Simulation summary

Within r2SCAN, Ni<sub>4</sub>As<sub>3</sub>Bi (space group Pmm2) (-1.5% uniaxial strain along [100], other dimensions held) is found to have a DOS near E<sub>F</sub> (about ±0.2 eV) of 0.547 states/eV per atom. Within PBEsol, GePb<sub>7</sub>C<sub>7</sub>Sn (space group P3m1) (remark: doubtful) is found to have a DOS near E<sub>F</sub> (about ±0.4 eV) of 0.221 states/eV per atom. wurtzite InSb (space group P6<sub>3</sub>mc) (-0.5% biaxial strain in the (11-20) plane) was studied in PBE+D3(BJ), where its ΔE vs. the undeformed cell equals 0.428 meV/atom and its mean in-plane stress (negative in compression) equals -0.377 GPa. Within HSE06, BeCe<sub>2</sub>As<sub>2</sub>Te (space group P-6m2) is found to have a largest atomic spin magnetic moment of 0.985 Bohr magnetons. Within r2SCAN+D3(BJ), defect stannite ZnGa<sub>2</sub>S<sub>4</sub> is found to have a mass density of 3.885 g/cc, a mean nearest-neighbour distance of 2.290 Å, a unit-cell edge length a of 5.160 Å, a unit cell dimension c of 10.69 Å and a shortest distance between gallium and a neighbouring atom of 2.285 Å. Experiment gives it a = 5.297 Å (tetragonal, powder, XRD). Experiment gives ZnGa2S4 (I-4) a density of 3.7 g/cm³. ZrTi<sub>3</sub>Si<sub>3</sub>Ge (space group Pm) (+1.6% biaxial strain in the (001) plane, other dimensions held) was studied in PBE, where its DOS near E<sub>F</sub> (about ±0.2 eV) equals 0.319 states/eV per atom, its ΔE vs. the undeformed cell equals 8.404 meV/atom and its mean in-plane stress (negative in compression) equals 4.984 GPa. Within PBEsol, PbZrO3 (space group Amm2) (-1.5% uniaxial strain along [010]) is found to have a ΔE vs. the undeformed cell of 1.920 meV/atom and a uniaxial stress (tension positive) of -2.703 GPa. Within PBE, TlInClBr (space group P4mm) (+1% uniaxial strain along [001]) is found to have a mean transverse normal strain of -0.071 %. PtAl<sub>2</sub> (space group I4/mmm) was studied in r2SCAN, where its ΔH<sub>f</sub> equals -0.76 eV per atom. Experiment gives PtAl2 (Fm-3m) a formation enthalpy of -252 kJ/mol (quoted from the de Boer and Pretorius compilations). Within PBE+D3(BJ), HfSSe (space group P3m1) (-1% uniaxial strain along [11-20]) is found to have a minimum optical phonon frequency ω<sub>min</sub> at the Γ point (imaginary modes negative) of 110.8 cm⁻¹. TlAlPAs (space group P3m1) (on the lattice of InAlPAs) was studied in PBEsol, where its compression modulus equals 72 GPa. Mo2SbS2 (space group P21/m) (-2% biaxial strain in the (001) plane) was studied in WC, where its DOS near E<sub>F</sub> (about ±0.2 eV) equals 0.330 states/eV per atom.